DFT-r2SCAN predicts that Na₂BaPt (Cmcm, no. 63) has a V/N of 34.5 Å^3/atom.
DFT-HSE06 gives MoTc₃Al₂B₄ (Amm2, no. 38) a V/N of 10.5 Å^3/atom.
DFT-r2SCAN gives CsLi2P (Pmmn) a V/N of 25.1 Å^3/atom.
DFT-r2SCAN gives ordered Rb₀.₅Na₀.₅NbO₃ (Pm, no. 6) a V/N of 13.1 Å^3/atom.
r2SCAN+rVV10 gives Zr10Sb6I (P-31m) a V/N of 22.2 Å^3/atom.
DFT-PBE gives YRu₂Si₂ (I4/mmm, no. 139) a V/N of 16.8 Å^3/atom.
In experiments on NbN (Fm-3m), the volume is 10.52 Å³/atom (diffraction). DFT-r2SCAN gives NbN (I4₁md, no. 109) a V/N of 10.9 Å^3/atom.
DFT-r2SCAN gives YGe₂ (Cmmm, no. 65) a V/N of 21.4 Å^3/atom.
DFT-r2SCAN gives KNa₂AgO₂ (Pnnm, no. 58) a V/N of 18.0 Å^3/atom.
r2SCAN+D4 gives CdB₂₆N₂₆ (P321, no. 150) a V/N of 13.0 Å^3/atom.
r2SCAN+rVV10 gives NaMn₂AuAs₂ (I4mm, no. 107) a V/N of 22.3 Å^3/atom.
r2SCAN+rVV10 predicts that TlAgO₂ (R-3m, no. 166) has a V/N of 16.0 Å^3/atom.
r2SCAN+rVV10 gives AgSb₂Se₃Cl (P2₁/m, no. 11) a V/N of 26.0 Å^3/atom.
As measured, Na3B7O12 (P-1) has a volume of 10.55 Å³/atom (diffraction). DFT-r2SCAN predicts that Na3B7O12 (P-1) has a V/N of 10.6 Å^3/atom.
DFT-r2SCAN gives γ-TiAl a V/N of 16.1 Å^3/atom.
DFT-r2SCAN gives ordered Ta₀.₄Nb₀.₆ (Fmmm, no. 69) a V/N of 18.0 Å^3/atom.
DFT-r2SCAN predicts that Pa₂C₂O (P-3m1, no. 164) has a V/N of 14.8 Å^3/atom.
DFT-r2SCAN predicts that ScBeB (P6₃/mmc, no. 194) has a V/N of 11.6 Å^3/atom.
Experiment gives KBe2(BO3)F2 (R32) a volume of 11.78 Å³/atom (diffraction). DFT-r2SCAN gives KBe2(BO3)F2 (R32) a V/N of 11.6 Å^3/atom.
Experiment gives BPO4 (I-4) a volume of 10.38 Å³/atom (diffraction). DFT-r2SCAN predicts that cristobalite-type BPO₄ has a V/N of 10.5 Å^3/atom.
DFT-r2SCAN predicts that Li₂CuTaO₄ (C2/c, no. 15) has a V/N of 10.6 Å^3/atom.
DFT-r2SCAN predicts that CaZrPt2As2 (P63/mmc) has a V/N of 19.8 Å^3/atom.
DFT-r2SCAN gives Pt₄CuAl₇ (P-43m, no. 215) a V/N of 16.9 Å^3/atom.
Experimentally, SrB2O4 (Pbcn) has a volume of 12.26 Å³/atom (293 K, diffraction). r2SCAN+rVV10 gives SrB₂O₄ (R-3, no. 148) a V/N of 13.4 Å^3/atom.